According to PBEsol, HfNbCN (P3m1) has an elastic Debye temperature of 572.4 K. Experimentally, unstrained MgO (Fm-3m) has a volume of 9.35 Å³/atom (300 K, diffraction). At the PBE+D3(BJ) level, MgO (Fm-3m) (ε_biax = -1% in the (001) plane) shows a volume of 9.1 Å³/atom. Measurements on C (Fd-3m) at ambient pressure find a C12 of 124 GPa (single crystal, 300 K). Measurements on C (cubic, Fd-3m) at ambient pressure find a C44 of 577.4 GPa (298 K). Measurements on C (diamond, Fd-3m) at ambient pressure find a shear modulus of 540 GPa, a Young's modulus of 1000 GPa (type IIa) and a C11 of 1079 GPa (single crystal, 298 K). According to PBE, C (Fd-3m) (at 12 GPa) has a shear modulus (Hill average) of 544.9 GPa, a Young's modulus (Hill average) of 1184 GPa, an elastic constant C11 of 1113 GPa, an elastic constant C12 of 158.6 GPa and an elastic constant C44 of 595.5 GPa. At the PBE level, NbCoCuAl (P4mm) shows a formation energy of -0.25 eV/atom. At the PBEsol level, Ga2PAs (P-4m2) shows a volume of 21.3 Å³/atom. When BP (F-43m) is measured, the smallest direct gap is 4.25 eV (film, photo- and electroreflectance). According to LDA, zinc-blende BP (F-43m) has a computed smallest direct gap of 3.446 eV. According to r2SCAN, TaSi3C4 (P3m1) has a density of states within about 0.2 eV of the Fermi level of 0.277 states/eV per atom. When CdSe (P63mc) at ambient pressure is measured, the bulk modulus is 53.2 GPa (ultrasonics). According to PET-OMAD-S (machine-learned potential), hexagonal CdSe (P = 1 GPa) has a bulk modulus of 56 GPa. At the PET-OMAD-S (machine-learned potential) level, In3P2N (I-4m2) shows a volume of 21.7 Å³/atom. According to PBE, TiTaSi2 (P4/mmm) has a density of states within about 0.2 eV of the Fermi level of 0.575 states/eV per atom and a mean Fermi velocity of 4.197 10⁵ m/s. Experimentally, Pt2Si (I4/mmm) has a volume of 15.49 Å³/atom (diffraction). According to PBE, tetragonal Pt2Si has a volume of 15.8 Å³/atom. According to RPBE, GeC (R-3m) has a hole mass (harmonic mean over directions) of 0.283 m_e. Measurements on unstrained TiN (rock-salt (B1), Fm-3m) find a band gap of 0 eV (a metal, no gap). According to PBE, rocksalt TiN (uniaxial [001] strain of +3.6%) has a computed band gap of 0.00 eV. According to PBEsol, VSe (P63/mmc) (remark: not the ground state) has a formation energy of -0.50 eV/atom. At the PBEsol+D3(BJ) level, famatinite-type Ga3AlAs4 shows a mean electron effective mass of 0.06 m_e. At the PBEsol level, A15 Nb3Rh (remark: doubtful) shows a density of states within about 0.2 eV of the Fermi level of 0.768 states/eV per atom. At the PET-OMAD-S (machine-learned potential) level, BeZrSi (P63/mmc) shows a shear modulus (Hill average) of 117.4 GPa, a Young's modulus (Hill average) of 271.6 GPa, an elastic constant C11 of 289.9 GPa, an elastic constant C12 of 58.16 GPa, an elastic constant C13 of 60.75 GPa and an elastic constant C33 of 251.3 GPa. According to LDA (VWN), BeZnS2 (P-4m2) (uniaxial [001] strain of -1.2%) (remark: doubtful) has a mean electron effective mass of 0.40 m_e. At the r2SCAN level, TiHfCN (P3m1) shows a resistivity times mean free path, ρλ (in the basal plane) of 20.59 10⁻¹⁶ Ω m² and a resistivity times mean free path, ρλ (along c) of 7.718 10⁻¹⁶ Ω m². In the lab, Na2Te (Fm-3m) at ambient pressure shows a volume of 32.60 Å³/atom (diffraction). At the AM05 level, Na2Te (Fm-3m) (at 2 GPa) shows a volume of 29.8 Å³/atom. In experiments on KI (Fm-3m), the highest zone-centre phonon is 101 cm⁻¹ (film, far-infrared transmission). At the PBEsol level, KI (Fm-3m) (remark: without LO-TO splitting) shows a highest zone-center phonon frequency of 99 cm-1. At the PBE+D3(BJ) level, BaAlSi (P-6m2) shows a density of states within about 0.2 eV of the Fermi level of 0.471 states/eV per atom, a mean Fermi velocity of 4.853 10⁵ m/s, a shear modulus (Hill average) of 41.22 GPa, a Young's modulus (Hill average) of 97.89 GPa, an elastic constant C11 of 124.2 GPa and an elastic constant C12 of 32.93 GPa. According to SCAN, Pb2SnS2Se (I4/mmm) (-0.75% biaxial strain in the (001) plane) has a volume of 26.1 Å³/atom. At the rev-vdW-DF2 level, Cd2SSe (P-4m2) shows a volume of 27.7 Å³/atom. At the PET-OMat-S (machine-learned potential) level, KLiTe (P4/nmm) (uniaxial [001] strain of +2%) shows a mean lattice thermal conductivity at 300 K of 1.700 W/(m K), a lattice thermal conductivity across the c axis at 300 K of 2.026 W/(m K), a lattice thermal conductivity along the c axis at 300 K of 1.048 W/(m K) and a mean lattice thermal conductivity at 300 K with a single isotope of each element of 1.745 W/(m K). Experimentally, SrO (Fm-3m) has a bulk modulus of 91 GPa (NaCl type, mean cation polyhedral modulus, equals crystal's by symmetry). According to rigid-ion Morse (force field), rock-salt SrO (Fm-3m) has a bulk modulus of 76 GPa. At the HSE06 level, YGaN2 (P-4m2) (P = 5 GPa) shows a computed smallest direct gap of 2.956 eV. According to r2SCAN, AlWCO (P3m1) has a density of 8.522 g/cm³, a mean distance to the nearest neighbour of 1.909 Å, a lattice constant a of 3.001 Å, a lattice constant c of 5.966 Å and a mean distance from the O site to its 4 nearest neighbours of 1.955 Å. Experiment gives LaP (Fm-3m) at ambient pressure a volume of 27.34 Å³/atom (diffraction). At the MACE-MPA-0 (machine-learned potential) level, B1 LaP (P = 8 GPa) shows a volume of 25.2 Å³/atom. At the rigid-ion Morse (force field) level, MgZnO2 (P-6m2) (+2% uniaxial deformation along [1-100], cell otherwise fixed) shows a lowest optical phonon at the zone centre (negative if imaginary) of 215.5 cm⁻¹. Experiment gives In0.5Ga0.5N (alloy, wurtzite, P63mc) a band gap of 1.75 eV (film, 295 K, optical absorption). At the PBE level, InGaN2 (P-4m2) (+1% biaxial strain in the (110) plane) (remark: doubtful: the gap is so narrow that the bands may be crossed or inverted) shows a computed band gap of 0.10 eV. According to PBEsol, Ba2ZnN2 (I4/mmm) (remark: doubtful) has a hole mass (harmonic mean over directions) of 0.653 m_e.